formula, symmetry, case, experimental value, theory, result
C16H4Cl4N4, "P-1, triclinic", -0.5% biaxial strain in the (010) plane, -, PBEsol0, theoretical Eg (direct) 3.000 eV
CdSbO2F, "P21/m, monoclinic", "+2% uniaxial strain along [010], other dimensions held", -, HSE06+D3, theoretical Eg (direct) 3.176 eV; mh* (harmonic average over directions) 0.859 m₀; strain energy Es 2.639 meV per atom; applied uniaxial stress (σ > 0 for tension) 2.986 GPa
SnPSe, Pnna, -, -, B1WC, theoretical Eg (direct) 2.260 eV
C2H4S2, Pna21, at 3 GPa, -, HISS, theoretical Eg (direct) 3.599 eV
Cs2K2HgSb2, "R-3m, rhombohedral", -, -, HSE06, theoretical Eg (direct) 1.428 eV; mh* (harmonic average over directions) 1.187 m₀
Be2Zn3Te5, R3m, -, "Be2Zn3Te5 (alloy, F-43m): smallest direct gap = 2.97 eV (film, doped, 295 K, optical absorption edge)", PBEsol, theoretical Eg (direct) 1.806 eV
double perovskite Ba2YNbO6, -, -0.5% uniaxial strain along [111], "unstrained Ba2YNbO6 (Fm-3m): band gap = 3.8 eV (powder, diffuse reflectance)", HSE06@PBE, theoretical Eg (direct) 4.885 eV
Ga5AlAs4Sb2, P3m1, -1.2% biaxial strain in the (0001) plane, -, HSE06, theoretical Eg (direct) 0.487 eV